DFT results

PBE+D3 predicts that a neutral gallium vacancy defect in GaAl2BAs4 (Pm) (32-atom cell, from the pure elements) (remark: doubtful: it includes the strain energy of another functional's geometry) has an E_form of 2.72 eV. revTPSS gives ordered InBr0.75Cl0.25 (Cm) (remark: doubtful: it includes the strain energy of another functional's geometry) an enthalpy of mixing ΔH_mix from the Cmcm end members InBr and InCl of 4.088 meV atom⁻¹. PBEsol predicts that Sn substituting for P in Al2NP (P3m1) (under -2% of biaxial strain in the (0001) plane (on the ordered crystal's own axes), 25% Sn) has a calculated energy gap between occupied and unoccupied states of 0.000 eV. PBE predicts that a (100) film of IrSi (about 8 Å thick, with Cu for the outermost Si) has a workfunction of 4.87 eV. r2SCAN+D4 gives In2Ga3AlAs6 (Cm) a calculated VBM–CBM gap of 0.68 eV. rev-vdW-DF2 predicts that a freestanding sheet of ordered SnS0.75Se1.25 (Pm) (1 layer) has a hole effective mass (harmonic mean over directions) of 0.338 mₑ. r2SCAN predicts that a dhcp cobalt(10-10) slab (4.3 Å film) has a workfunction of 4.87 eV. In the lab, Co (hcp, P63/mmc) shows a work function of 5 eV. LDA gives phosphorus replacing sulfur (site 1 of 3) in NbWS3Te (P3m1) (1 in 12) (remark: doubtful) a near-Fermi-level density of states (DOS, window half-width ≈ 0.4 eV) of 0.507 states/eV per atom. PBEsol predicts that barium antimonate (P-31m) has a lattice parameter a of 5.340 Å and a lattice constant c of 5.790 Å. In experiments on it, a = 5.304, c = 5.76 Å (lower of two quoted experimental values). r2SCAN gives a (111) thin film of gold (about 12 Å thick) a workfunction of 5.20 eV. HSE06@PBE gives K2H4O2BrCl5 (P1) a calculated VBM–CBM gap of 3.77 eV. PBE predicts that a TlSe-type thallium indium ditelluride(101) slab (10.7 Å film) has a calculated VBM–CBM gap of 0.50 eV. When bulk TlInTe2 (I4/mcm) is measured, the band gap is 0.86 eV (indirect). PBEsol predicts that Fe3CoPdNi (Amm2) has a net spin moment of 1.73 μB per atom. r2SCAN+rVV10 predicts that the neutral fluorine interstitial in lead sulfide (P6_3mc) (36-atom cell) has a displacement d_max of the most displaced host atom of 0.499 Å. PBEsol predicts that an ilmenite potassium metaantimonate(10-11) slab (4.5 Å film) has a calculated lowest direct bandgap of 2.604 eV. r2SCAN gives a TiWRuCu(110) slab (P4mm) (6.6 Å film) (remark: doubtful: it includes the strain energy of another functional's geometry) a surface energy per unit area of 2.43 J/m^2. PBE gives an InAl2N3(110) slab (Cmc2_1) (9.8 Å film) a surface energy per unit area of 1.78 J/m^2. AM05 gives the (110) surface of ZrNF (F-43m) (3.6 Å film) a surface energy per unit area of 0.61 J/m^2. PBE gives ordered Ta0.5Nb0.5N (Imm2) a ΔE_f of -1.17 eV per atom. MEAM (force field) predicts that a neutral Fe vacancy in Fe (Fm-3m) (27-atom cell, from the pure elements) has an E_form of 1.80 eV. When Fe (Im-3m) is measured, the vacancy formation energy is 154 kJ/mol. PBEsol gives the (110) surface of AgCu3O2 (Cmce) (8.8 Å film) (remark: doubtful: the cells may differ in a second way, such as a distortion that only some of them made, so their differences needn't come from the stated change) an IP of 5.32 eV. PBE predicts that Pt3NiSi4 (Pm) has a near-Fermi-level density of states (DOS, window half-width ≈ 0.4 eV) of 0.278 states/eV per atom. MACE-MPA-0 (machine-learned potential) predicts that K3LiNb4O12 (R3m) has a volume per atom of 13.5 Å³ per atom. LDA predicts that a cubic sodium thioantimonate(001) slab (17.8 Å film) (remark: doubtful: it includes the strain energy of another functional's geometry) has a surface energy per unit area of 0.41 J/m^2.